* Li2AuP (space group P63/mmc): PBE formation energy -0.6 eV atom⁻¹
* Ni₃Sn₄ (001) (space group C2/m), 10.2 Å thin film: PBE mean nearest-neighbour distance 2.574 angstrom, vertical distance between the film's topmost and bottommost nuclei 8.280 angstrom, minimum atomic pair distance r_min 2.498 angstrom
* CaMnZn₂ (100) (space group P4/nmm), 8.1 Å thin film: LDA magnetic moment per atom 0.0 Bohr magnetons per atom
* Cr (space group Im-3m), (111) surface, 6.5 Å film: WC (remark: doubtful: it includes the strain energy of another functional's geometry) surface energy σ 3.9 J/m2 [observed: Cr (bcc, Im-3m): mean surface energy 2.2 J/m²]
* W₂Mo₂S₅Se₃ (space group Cm), 2D slab, 1 monolayer: HSE06@PBE (remark: doubtful) ionisation energy 5.6 eV
* Cs8Mg4Sb3AsI4 (space group P1): AM05 (remark: doubtful: it includes the strain energy of another functional's geometry) ΔE_mix vs. Ima2 Cs₂MgAsI and Ima2 Cs₂MgSbI 0.175 meV/atom
* VS₂ (space group P6₃/mmc), 2D slab, layer count 4: LDA DOS near E_F (about ±0.2 eV) 0.973 states/eV per atom, max. atomic spin moment m_s 0.016 Bohr magnetons
* Si6Ge5Sn (space group P3m1), Al substituting for Si (site 3 of 6), 16.7% Al: PBEsol DOS near E_F (about ±0.4 eV) 0.148 states/eV per atom
* Hf2Se3Te (space group Cm), sheet, 2 layers: optB88-vdW (remark: doubtful) work function Φ 5.1 eV
* AlNbO₄ (010) (space group Cmmm), 12.9 Å thin film: HSE06@PBE computed electronic band gap 3.6 eV
* PbCdSSe (space group R3m), neutral S interstitial, 28-atom cell, from the pure elements: rev-vdW-DF2 E_f 1.0 eV
* BiAsF10 (space group P4/m): r2SCAN+D3(BJ) electron band mass 1.33 m0
* Te₃SeO₁₂ (space group P-1): MACE-MPA-0+D3(BJ) (machine-learned potential) V/N 12 Å3/atom
* YScGaN₃ (space group P3m1), Pb substitutional on Ga, 1 out of 4: PBE computed widest gap in the density of states around E_F 0.855 eV, computed highest occupied to lowest unoccupied eigenvalue gap 0.000 eV
* NaCl-type SnSe (110), 8.4 Å thin film: r2SCAN computed electronic band gap 1.0 eV [observed: bulk SnSe (Pnma): band gap 0.85 eV (300 K, infrared absorption edge)]
* CaMgTi₄O₈ (space group Amm2): PBEsol DOS near E_F (about ±0.4 eV) 0.427 states/eV per atom, max. atomic spin moment m_s 0.000 Bohr magnetons
* FeSe (space group P4/nmm), 2D slab, 1 monolayer: rev-vdW-DF2 (remark: doubtful) formation energy -0.2 eV atom⁻¹
* MoGeSi (space group I4mm): PBEsol lattice parameter a 3.246 angstrom, lattice parameter c 8.011 angstrom
* InAl2P2As (space group P3m1): HSEsol computed electronic band gap 2.0 eV
* B3 AlAs (110), 14.1 Å thin film: PBEsol surface energy σ 0.8 J/m2
* BC₂N (110) (space group P222₁), 7.7 Å thin film: HSE06@PBE computed lowest direct bandgap 1.283 eV
* ScAlO3 perovskite (space group Pnma), (001) surface, 5.0 Å film: r2SCAN computed lowest direct bandgap 3.699 eV
* Zr₂TaC₃ (space group P-3m1), neutral antisite Zr on the Ta sublattice, periodic cell with 24 atoms: PBEsol DOS near E_F (about ±0.4 eV) 0.228 states/eV per atom
* AlCu (110) (space group P4/mmm), 6.0 Å thin film: PBEsol surface energy σ 1.2 J/m2